Stillinger-Weber (force field) gives Cd4Te2SeS in P-42m an aggregate shear-wave velocity VS of 2.120 km/s and a Debye temperature from elastic constants of 226.4 K. PBEsol gives monoclinic Ta3Si5Ge in C2 a cell volume per atom of 14.6 Å³/atom. PBEsol0 predicts that an isolated sheet of trigonal GeSSe in P3m1 (1 layer) (remark: doubtful) has a conduction band minimum below the vacuum level of 5.45 eV. When PbS (Fm-3m) is measured, the ionisation energy is 5 eV (photoemission threshold). rSCAN gives the (110) surface of galena (PbS) in Fm-3m (8.5 Å film) an IP of 4.92 eV. vdW-DF gives rhombohedral B2NP(11-20) in R3m (4.3 Å film) (remark: doubtful: it includes the strain energy of another functional's geometry) a surface energy γ of 0.91 J/m^2. GFN1-xTB (tight binding) gives N on the C site (N_C) (site 2 of 3) in trigonal SnSi5C6 in P31m (1 in 18) a calculated largest eigenvalue gap in the neighborhood of the Fermi level of 2.708 eV and a calculated energy gap between occupied and unoccupied states of 0.000 eV. PBEsol gives rhombohedral ScGa3O6 in R3 a ρ of 5.702 g/cm3, an average nearest-neighbor distance of 1.946 Å, a unit-cell parameter a of 5.084 Å, a c-axis length of 13.67 Å, a mean bond length at the Sc site for 6-fold coordination of 2.108 Å and a mean bond length at the Ga site for 6-fold coordination of 2.015 Å. TPSS gives a neutral native S interstitial (S_i) in tetragonal RbCu4S3 in P4/mmm (32-atom cell, from the pure elements) (remark: doubtful: it includes the strain energy of another functional's geometry) a formation energy E_f of 1.88 eV. In the lab, BAs (cubic (zinc blende), F-43m) shows a band gap of 1.82 eV (single crystal, 300 K, UV-visible absorption). HSE03 predicts that hexagonal boron arsenide in P6_3/mmc has a calculated energy band gap of 0.00 eV. r2SCAN predicts that an isolated sheet of monoclinic Sb4SeTe5 in C2/m (1 layer) has a calculated energy band gap of 0.76 eV. PBEsol predicts that FeNi3Si2 in Amm2 has a mean bond length at the Ni site for 14-fold coordination of 2.569 Å. When InSb (F-43m) is measured, the volume is 34.12 Å³/atom (diffraction). PBE gives zincblende indium antimonide in F-43m a cell volume per atom of 36.8 Å³/atom. AM05 gives tetragonal Pb2SeS in P4/mmm a cell volume per atom of 28.0 Å³/atom. PBE gives the (11-20) surface of CoCu in P-6m2 (6.1 Å film) a work function of 3.91 eV. MACE-MPA-0 (machine-learned potential) gives tetragonal MoFePt2 in P4/mmm (remark: without LO-TO splitting) a maximum zone-center phonon frequency (no LO-TO splitting) of 233 cm^-1. PBE+D3(BJ) gives an isolated sheet of orthorhombic MoReS4 in Pmma (2 layers) a density of electronic states g(E) within roughly 0.2 eV on either side of the Fermi level of 0.473 states/eV per atom.